[HISS] BeCu2SnTe4 (space group I-4), -1.6% uniaxial strain along [100]: theoretical min. direct gap = 1.456 eV, strain energy E_s = 1.107 meV/atom, stress along the uniaxial loading direction (positive for tension) = -0.812 GPa
[DFT (PBEsol)] Mn5Si (space group Cmmm), at 8 gigapascals: DOS within ~0.2 eV of E_F = 1.197 states/eV per atom, spin polarization near the Fermi level = 38.67 %, maximum spin magnetic moment on a single atom = 2.024 μB
[DFT (PBEsol)] Nb2Ge3 (space group I4/mmm): cell volume per atom = 16.1 Å³/atom
[DFT (PBEsol)] Y2ZrO3 (space group I4/mmm): polycrystalline shear modulus in the Voigt-Reuss-Hill approximation = 61.12 GPa, modulus of elasticity (Hill average) = 163.4 GPa, elastic constant C11 = 256.1 GPa, elastic constant C12 = 202.0 GPa, elastic constant C13 = 58.93 GPa, elastic constant C33 = 352.9 GPa
[DFT (PBEsol)] Hg2CdS2Se (space group C2): transverse sound velocity v_t of the polycrystalline aggregate = 1.392 km s⁻¹, θ_D from the mean sound velocity = 161.1 K
[DFT (r2SCAN)] orthorhombic ZnGeN2, +1% [100] uniaxial strain: lowest Γ-point phonon frequency excluding acoustic modes (imaginary reported as negative) = 130.7 1/cm, average ε_∞ = 5.536, n_∞ (orientational average) = 2.353 [measured: ZnGeN2 (Pna21): refractive index = 2.34 (film, at 632.8 nm, in the basal plane, TM guided mode, assumed to be n_y)]
[hybrid DFT (HSE06)] A15 Ta3Au (space group Pm-3n), -0.5% uniaxial strain along [001]: lowest Γ-point phonon frequency excluding acoustic modes (imaginary reported as negative) = 79.20 1/cm
[DFT (PBEsol)] Nb3W4 (space group I4/mmm): bulk modulus = 260 GPa
[optB88-vdW] χ-Co3W, -1.5% isotropic strain within the (10-10) plane: magnetic moment = 0.21 μB/atom
[hybrid DFT (HSE06)] Ga3BN4 (space group Cm): theoretical band gap E_g = 3.63 eV
[vdW-DF3-opt2] W4ZrSc (space group F-43m): DOS within ~0.2 eV of E_F = 0.675 states/eV per atom, polycrystalline shear modulus in the Voigt-Reuss-Hill approximation = 79.87 GPa, modulus of elasticity (Hill average) = 212.2 GPa, elastic constant C11 = 293.3 GPa, elastic constant C12 = 162.5 GPa, elastic constant C44 = 91.31 GPa
[GW (G0W0@PBEsol)] Al2ZnSe4 (space group P-42m): theoretical band gap E_g = 3.26 eV [measured: Al2ZnSe4 (I-4): band gap = 3.52 eV (at 13 K, by optical spectroscopy, on a single crystal)]
[DFT (PBEsol)] YAl2 (space group P6/mmm), +2% biaxial strain in the (0001) plane: cell volume per atom = 20.9 Å³/atom
[SG4] ordered In0.25Ga0.75Sb0.5As0.5 (space group Pm): largest normal-mode wavenumber at the simulation cell's Brillouin-zone center = 245.7 1/cm, excess enthalpy over a mechanical mixture of Pm InGa3Sb4 and Pm InGa3As4 = 23.76 meV/atom
[DFT (r2SCAN)] Pd2W (space group Immm): transverse sound velocity v_t of the polycrystalline aggregate = 2.772 km s⁻¹, θ_D from the mean sound velocity = 375.2 K
[DFT (r2SCAN)] ordered Ta0.25Nb0.75Mo (space group Pmmm), +1.6% [010] uniaxial strain: lowest Γ-point phonon frequency excluding acoustic modes (imaginary reported as negative) = 95.34 1/cm
[DFT (r2SCAN)] BiSn6Au3Sb2 (space group C2/m): mean interatomic distance between antimony and its 6 nearest neighbouring atoms = 3.062 Å, mean interatomic distance between bismuth and its 6 nearest neighbouring atoms = 3.139 Å
[DFT (r2SCAN)] Ge2BiSbSe5 (space group Cm) (remark: without LO-TO splitting): highest Γ-point phonon frequency = 209 1/cm
[hybrid DFT (HSE06)] Pb2ZrBaO6 (space group P4mm): lowest Γ-point phonon frequency excluding acoustic modes (imaginary reported as negative) = -99.39 1/cm
[DFT (PBEsol)] CuRh2Ba (space group R-3m) (remark: doubtful): c-axis unscreened plasma energy = 0.545 eV
[hybrid DFT (HSE06)] GaRh6Mo (space group P4/mmm): enthalpy of formation = -0.44 eV per atom
[DFT (PBEsol)] Sn4Si5Ge (space group Imm2): DOS within ~0.4 eV of E_F = 0.108 states/eV per atom, polycrystalline shear modulus in the Voigt-Reuss-Hill approximation = 36.81 GPa, modulus of elasticity (Hill average) = 92.63 GPa, largest normal-mode wavenumber at the simulation cell's Brillouin-zone center = 415.5 1/cm, excess enthalpy over a mechanical mixture of Imm2 Sn2Si3 and Imm2 Sn2Ge3 = 3.556 meV/atom, Hill-averaged Poisson ratio = 0.258
[PET-OMat-S (machine-learned potential)] PtIrW2 (space group Pmmm): cell volume per atom = 15.4 Å³/atom
[MACE-MPA-0 (machine-learned potential)] Al4Ga2Sb5As (space group R3): enthalpy of formation = -0.21 eV per atom
[DFT (PBEsol)] Al2CuTa3 (space group Pm): cell volume per atom = 16.2 Å³/atom
[hybrid DFT (HSE06)] CdBe3Te4 (space group P-43m), fixed Be3ZnTe4 cell: theoretical band gap E_g = 2.53 eV
[DFT (r2SCAN)] ZnMoO4 (space group P2/c), +3% uniaxial strain along [001]: strain energy E_s = 5.903 meV/atom, stress along the uniaxial loading direction (positive for tension) = 5.796 GPa
[rVV10] RuNa2Cl6 (space group R-3), fixed Na2RuBr6 cell: mean nearest-neighbour distance = 2.499 Å, average first-shell bond length around the Cl site = 2.385 Å
[DFT (PBEsol)] InTa3 (space group P4/mmm), uniaxially strained by +2.4% along [001], zero transverse strain: in-plane ρλ product = 13.52 10⁻¹⁶ Ω m², ρ × λ parallel to the c axis = 34.59 10⁻¹⁶ Ω m², strain energy E_s = 6.599 meV/atom, stress along the uniaxial loading direction (positive for tension) = 4.755 GPa
[DFT (PBEsol)] Ti2C (space group P42/mnm): phonon-limited basal-plane resistivity at 300 K = 28.52 μΩ·cm, ρ_c (phonon-limited, 300 K) = 20.51 μΩ·cm, EPC constant λ = 0.350, electron MFP at 300 K = 4.891 nm
[N12] MgAs2O6 (space group C2/m): average ε_∞ = 3.266, n_∞ (orientational average) = 1.807
[HSE12s] MgZnGe2As4 (space group I-4), on the lattice of MgZnSi2As4: theoretical min. direct gap = 1.472 eV